DFT results

AlC2V4Zn [P-6m2] (uniaxial strain ε = +2% along [1-100]) was studied in DFT-LDA, where its computed VBM–CBM gap equals 0.00 eV.
In the lab, unstrained AuCu3 (Pm-3m) shows a band gap of 0 eV (a metal, no gap). L12 AuCu3 [Pm-3m] (strained +3.6% in shear between [001] and [110]) was studied in HSE06 hybrid DFT, where its computed VBM–CBM gap equals 0.00 eV.
Within MN15, LaTiTaO6 [P-31c] is found to have a computed VBM–CBM gap of 7.14 eV.
Within HSE06 hybrid DFT, LiMgRbTe2 [I-4m2] is found to have a computed VBM–CBM gap of 3.09 eV.
Within HSE06 hybrid DFT, PoZr [P63/mmc] (uniaxial strain ε = +0.5% along [1-100]) is found to have a computed VBM–CBM gap of 0.00 eV.
Ag9NiTa2 [P4/mmm] was studied in PBEsol+DMFT, where its computed VBM–CBM gap equals 0.00 eV.
CuInSe3SnTe [P1] (uniaxial strain ε = +2.4% along [010]) was studied in HSE06 hybrid DFT, where its computed VBM–CBM gap equals 1.26 eV.
Within DFT-LDA, GeNi [C2/m] is found to have a computed VBM–CBM gap of 0.00 eV.
Mo4WAl [C2/m] (-1% biaxial strain in the (001) plane) was studied in HSEsol+SOC, where its computed VBM–CBM gap equals 0.00 eV.
Within rSCAN, Mo4TaW5 [P4/mmm] (+1.5% (001) biaxial strain) is found to have a computed VBM–CBM gap of 0.00 eV.
AlGaTe2 [P4/nmm] (-1% biaxial strain in the (001) plane) was studied in HSE06 hybrid DFT, where its computed VBM–CBM gap equals 0.00 eV.
AgCu4Pt3 [Pmm2] was studied in rVV10, where its computed VBM–CBM gap equals 0.00 eV.
GeInPt5 [P4/mmm] was studied in HSE06 hybrid DFT, where its computed VBM–CBM gap equals 0.00 eV.
Pt2In3 [P-3m1] (-4.5% uniaxial strain along [0001]) was studied in WC, where its computed VBM–CBM gap equals 0.00 eV.
Measurements on Ge2Nb (phase not stated) find a band gap of 0 eV (metallic, no gap). Ge2Nb [Pnma] was studied in DFT (PBEsol), where its computed VBM–CBM gap equals 0.00 eV.
As measured, Co2FeGa (Fm-3m) has a band gap of 0 eV (metallic, no gap). Heusler Co2FeGa was studied in DFT-LDA, where its computed VBM–CBM gap equals 0.00 eV.